crystal & space group & case & theory & remark & result & measured \\
\hline
Zr2Rh2Au & P4/mbm & (100) surface, 11.0 Å film & HSE & - & calculated band gap 0.0 eV & - \\
(110)-oriented tetragonal In2SnSe surface & #122 & film thickness 4.5 Å & GGA-PBEsol & - & surface energy 0.3 J/m2 & - \\
(100)-oriented tetragonal In2Se5 surface & #87 & film thickness 7.3 Å & GGA-PBEsol & - & ionization energy 5.9 eV & - \\
Ti2In2P & R-3m & - & r²SCAN & - & volume 20 Å³/atom & - \\
orthorhombic V12MnAl3 & #47 & v_V[0] (site 1 of 5), 32-atom host supercell & r²SCAN & - & density of states within about 0.4 eV of the Fermi level 1.133 states/eV per atom & - \\
NiAs-type BaO & - & Gd_Ba, 1/18 substitution & HSE06+SOC & doubtful: the k-mesh, or the interpolation on it, may be too coarse & calculated widest gap near the Fermi level 3.646 eV & undoped BaO (rocksalt, Fm-3m): band gap 4.0 eV \\
wurtzite CdSe & #186 & Re_Cd, 1/18 substitution & r²SCAN & - & calculated widest gap near the Fermi level 1.170 eV; calculated gap between filled and empty levels 0.000 eV & undoped CdSe (α, P63mc): band gap 1.74 eV (298 K) \\
(101)-oriented tetragonal YRuSb2 surface & #129 & film thickness 11.8 Å & PET-MAD-S 1.6 (machine-learned potential) & - & surface energy 0.9 J/m2 & - \\
(100)-oriented orthorhombic Y2IrNiAl surface & #44 & film thickness 4.1 Å & vdW-DF2 & doubtful & density of states within about 0.2 eV of the Fermi level 0.756 states/eV per atom & - \\
(101)-oriented tetragonal La6Sn3O2 surface & #139 & film thickness 9.5 Å & r²SCAN+D3(BJ) & - & work function 2.1 eV & - \\
HfZrSn & P-62m & - & PET-OMat-S (machine-learned potential) & - & volume 23 Å³/atom & - \\
Au6GeBi2 & P-3m1 & (10-10) surface, 10.1 Å film & MVS & - & work function 4.5 eV & - \\
(11-20)-oriented trigonal V3WAl2C2 surface & #156 & film thickness 7.3 Å & PET-OMAD-S (machine-learned potential) & - & surface energy 3.0 J/m2 & - \\
GaTaO4 & Cmmm & - & DFT-LDA & - & calculated widest gap near the Fermi level 1.982 eV; calculated gap between filled and empty levels 1.982 eV & GaTaO4 (P2/c): band gap 4.61 eV (powder, diffuse reflectance) \\
RbInMo2O8 & P-3m1 & S substituting for O (1-fold site), 1 in 24 & HSE & - & calculated widest gap near the Fermi level 4.327 eV; calculated gap between filled and empty levels 4.327 eV & - \\
(100)-oriented tetragonal MgLaIrGe2 surface & #119 & film thickness 6.2 Å & HSE & - & density of states within about 0.2 eV of the Fermi level 0.473 states/eV per atom & - \\
(001)-oriented tetragonal NiPt surface & #141 & film thickness 7.6 Å & r²SCAN & doubtful & surface energy 2.2 J/m2 & - \\
Ge2Si3C5 & - & Pb_Si (site 2 of 3) in a sheet, 1/12 substitution & r²SCAN+SOC & - & density of states within about 0.4 eV of the Fermi level 0.115 states/eV per atom & - \\
(001)-oriented orthorhombic HfPd8Al2 surface & #71 & film thickness 18.2 Å & HSE & - & density of states within about 0.2 eV of the Fermi level 0.238 states/eV per atom & - \\
tetragonal CoAg2Al2 & #107 & - & GGA-PBEsol & without LO-TO splitting & highest zone-center phonon frequency 317 cm-1 & - \\
(100)-oriented tetragonal Sr2Sb2Te surface & #139 & film thickness 8.6 Å & r²SCAN & - & electron affinity 3.8 eV & - \\
triclinic Ba3Hf3As2P4 & #2 & - & HSE & - & volume 25 Å³/atom & - \\
Rh3PtAl4 & P4/mmm & - & PET-MAD-S 1.6 (machine-learned potential) & doubtful: it relaxed to a cell whose proportions differ from the given one's by over 8% & shear modulus (Hill average) 75.09 GPa; Young's modulus (Hill average) 196.7 GPa; elastic constant C11 226.5 GPa; elastic constant C12 148.8 GPa; elastic constant C13 141.5 GPa; elastic constant C33 236.4 GPa & - \\
cubic NaBaHfNbO6 & #216 & Ta_Nb, 1/4 substitution & HSE & - & calculated widest gap near the Fermi level 3.876 eV; calculated gap between filled and empty levels 3.876 eV & - \\